{"compound": "Ga4NP3", "space_group": "#156", "system": "uniaxially strained by -1% along [1-100]", "method": "DFT (LDA)", "volume [Å³ per atom]": 17.7}
{"compound": "cubic perovskite LaCuO3", "measured": "LaCuO3 (P4/mmm): volume = 11.59 Å³/atom (diffraction)", "method": "WC", "volume [Å³ per atom]": 11.2}
{"compound": "SnSeO", "space_group": "#144", "system": "(0001)-plane biaxial strain: -0.5%", "method": "DFT-PBEsol", "hole mass (harmonic mean over directions) [m_e]": 1.354, "energy relative to the unstrained cell [meV/atom]": 0.204, "mean in-plane stress, positive in tension [GPa]": -0.166}
{"compound": "Cd2Zn2SeTe3", "space_group": "Pmm2", "method": "hybrid DFT (HSE06)", "energy of formation [eV per atom]": -0.63}
{"compound": "Au3Ag4", "space_group": "#71", "system": "uniaxially strained by +2.25% along [100]", "method": "TM", "density of states within about 0.2 eV of the Fermi level [states/eV per atom]": 0.258}
{"compound": "WCu3", "space_group": "Immm", "method": "TPSS", "remark": "doubtful: it includes the strain energy of another functional's geometry", "energy of formation [eV per atom]": 0.45}
{"compound": "Fe5Pb", "space_group": "P4/mmm", "method": "DFT (r2SCAN)", "bulk modulus [GPa]": 96}
{"compound": "VCoGe2", "space_group": "P4/nmm", "method": "SevenNet-0 (machine-learned potential)", "remark": "doubtful: it relaxed to a cell whose proportions differ from the given one's by over 8%", "lowest optical phonon at the zone centre (negative if imaginary) [cm⁻¹]": 73.43}
{"compound": "ZrMoS2Te2", "space_group": "#187", "method": "PBEsol+DMFT", "largest lasting moment of a d shell in the paramagnet [μB]": 0.086, "largest instantaneous moment of a d shell [μB]": 1.745, "mass enhancement of the quasiparticles": 1.019}
{"compound": "Hf3Zr3PtLi", "space_group": "R3", "method": "DFT (r2SCAN)", "density of states within about 0.2 eV of the Fermi level [states/eV per atom]": 1.213, "elastic constant C11 [GPa]": 124.6, "elastic constant C12 [GPa]": 99.84, "elastic constant C13 [GPa]": 102.8, "elastic constant C33 [GPa]": 113.8, "elastic constant C44 [GPa]": 37.84}
{"compound": "ordered Si0.5Ge0.25Sn0.25", "space_group": "#25", "system": "(001)-plane biaxial strain: +4.5%", "method": "DFT-PBEsol", "remark": "without LO-TO splitting", "top optical phonon [cm⁻¹]": 400}
{"compound": "NiIn5", "space_group": "#51", "method": "DFT (LDA)", "remark": "doubtful: it includes the strain energy of another functional's geometry", "energy of formation [eV per atom]": -0.06}
{"compound": "Ag12NiIn3", "space_group": "#123", "method": "DFT (r2SCAN)", "energy of formation [eV per atom]": 0.02}
{"compound": "ZrNiGe", "space_group": "#62", "system": "uniaxially strained by -1% along [010]", "method": "DFT-PBEsol", "density of states within about 0.4 eV of the Fermi level [states/eV per atom]": 0.467, "energy relative to the unstrained cell [meV/atom]": 0.858, "uniaxial stress, positive in tension [GPa]": -1.813}
{"compound": "CdMoF6", "space_group": "R-3", "method": "PBEsol0", "largest spin moment on one atom [μB]": 1.289}
{"compound": "Ni5In3", "space_group": "#65", "system": "(010)-plane biaxial strain: +1.6%", "method": "DFT-PBEsol", "density of states within about 0.2 eV of the Fermi level [states/eV per atom]": 0.583, "energy relative to the unstrained cell [meV/atom]": 4.179, "mean in-plane stress, positive in tension [GPa]": 2.927}
{"compound": "LiO2", "space_group": "Pnnm", "method": "DFT (LDA)", "density of states within about 0.2 eV of the Fermi level [states/eV per atom]": 0.511}
{"compound": "MoVTe4", "space_group": "P-3m1", "system": "+1% biaxial strain in the (0001) plane", "method": "hybrid DFT (HSE06)", "net moment [μB per atom]": 0.17}
{"compound": "FePdMn2N", "space_group": "#123", "method": "LDA (VWN)", "net moment [μB per atom]": 1.45}
{"compound": "CrCo3", "space_group": "Pmmn", "system": "on the lattice of CrRu3", "method": "DFT (r2SCAN)", "remark": "doubtful: the cells may be in different spin or electronic states, so their differences needn't come from the stated change", "density of states within about 0.2 eV of the Fermi level [states/eV per atom]": 0.963, "spin polarisation near the Fermi level [%]": -6.69, "largest spin moment on one atom [μB]": 2.907}
{"compound": "CH4N2Te", "space_group": "#18", "method": "r2SCAN+D3(BJ)", "hole mass (harmonic mean over directions) [m_e]": 0.916}
{"compound": "SrMnNiAs2", "space_group": "#119", "method": "hybrid DFT (HSE06)", "remark": "doubtful", "net moment [μB per atom]": 0.61}
{"compound": "La2Te2S", "space_group": "R-3m", "system": "-3% biaxial strain in the (0001) plane", "method": "r2SCAN+D3(BJ)", "calculated smallest direct gap [eV]": 1.194}
{"compound": "MgCdZn2Se2S2", "space_group": "#8", "method": "DFT (r2SCAN)", "volume [Å³ per atom]": 23.4}